zinc-blende AlSb: theory against experiment

Electron mobility at 300 K
- calculated, PBEsol on HSE06 bands with spin–orbit coupling: 344.1 cm²/(V s)
- experiment: 200 cm²/(V s) (295 K, Hall mobility)
- experiment: 300 cm²/(V s) (295 K, Hall mobility)

Lattice thermal conductivity at 300 K
- calculated, Boltzmann equation in the hybrid HSE06, by the Boltzmann equation in HSE06: 60.61 W/(m K)
- calculated, PET-MAD-S 1.6+D3(BJ) (machine-learned potential): 42.64 W/(m K)
- calculated, PET-OMat-S+D3(BJ) (machine-learned potential): 40.01 W/(m K)
- calculated, GGA-PBEsol: 41.05 W/(m K)
- calculated, r²SCAN: 62.3 W/(m K)
- calculated, Boltzmann equation in r2SCAN+rVV10: 56.3 W/(m K)
- calculated, r2SCAN+rVV10: 56 W/(m K)
- calculated, Boltzmann equation in r2SCAN: 61.35 W/(m K)
- calculated, PET-OMAD-S+D3(BJ) (machine-learned potential): 44.57 W/(m K)
- calculated, PET-MAD-S 1.6 (machine-learned potential): 47.67 W/(m K)
- calculated, Boltzmann equation in PET-MAD, on a structure that the potential relaxed and DFT didn't, by the Boltzmann equation in a learned potential: 43.99 W/(m K)
- calculated, PET-OMAD-S (machine-learned potential): 42.66 W/(m K)
- calculated, PET-OMat-S (machine-learned potential): 38.12 W/(m K)
- experiment: 60 W/(m K) (thermal conductivity, sphalerite, 300 K)
- experiment: 57 W/(m K) (thermal conductivity, 300 K, handbook value)
- experiment: 56 W/(m K) (thermal conductivity, 300 K)
- experiment: 0.59 W/(cm K), or 59 W/(m K) (thermal conductivity, zincblende)

TO phonon
- calculated, vdW-DF-cx: 311 cm⁻¹
- calculated, GGA-PBEsol: 311 cm⁻¹
- calculated, DFT-LDA: 316 cm⁻¹
- calculated, revPBE: 300 cm⁻¹
- calculated, r²SCAN: 314 cm⁻¹
- calculated, r2SCANh: 318 cm⁻¹
- calculated, PBE0: 321 cm⁻¹
- calculated, OFR2: 316 cm⁻¹
- calculated, PET-OMat, harmonic, on a structure that the potential relaxed and DFT didn't: 304 cm⁻¹
- calculated, B3LYP: 307 cm⁻¹
- calculated, HSE: 319 cm⁻¹
- calculated, GGA-PBE: 304 cm⁻¹
- calculated, BEEF-vdW: 303 cm⁻¹
- calculated, vdW-DF2: 286 cm⁻¹
- experiment: 314 cm⁻¹ (infrared reflection band edges)